monoclinic ordered Rb0.2Li0.8Br [P2_1, #4] by r2SCAN+rVV10 => volume 27.9 Å³ per atom
hexagonal KAuTe [P6_3/mmc, #194] by DFT (PBE) => volume 32.8 Å³ per atom; vs experimental value: volume 30.36 Å³/atom (diffraction)
hexagonal ordered Zr0.5Ti0.5Ni3 [P6_3/mmc, #194] by DFT (r2SCAN) => volume 12.1 Å³ per atom
tetragonal Ti2Mn4Pd3 [P4/nmm, #129] by DFT (r2SCAN) => volume 15.2 Å³ per atom
monoclinic MoCl2 [C2/m, #12] by r2SCAN+U+rVV10 => volume 24.1 Å³ per atom; vs experimental value: MoCl2 (Cmce): volume 24.79 Å³/atom (diffraction)
rhombohedral CaTiO3 [R-3c, #167] by DFT (r2SCAN) => volume 11.2 Å³ per atom; vs experimental value: CaTiO3 (Pnma): volume 11.18 Å³/atom (298 K, diffraction)
SrHfTeO6 [P312] by DFT (r2SCAN) => volume 14.8 Å³ per atom
wurtzite CuBr by r2SCAN+rVV10 => volume 22.2 Å³ per atom; vs experimental value: volume 23.77 Å³/atom (diffraction)
kesterite Cu2ZnGeSe4 by DFT (r2SCAN) => volume 21.8 Å³ per atom; vs experimental value: Cu2ZnGeSe4 (I-42m): volume 21.73 Å³/atom (diffraction)
monoclinic Al3AsO6 [P2_1/m, #11] by r2SCAN+rVV10 => volume 10.5 Å³ per atom
triclinic As4S7 [P1, #1] by r2SCAN+D4 => volume 30.0 Å³ per atom
tetragonal CsMnTe2 [I-4m2, #119] by r2SCAN+rVV10 => volume 36.8 Å³ per atom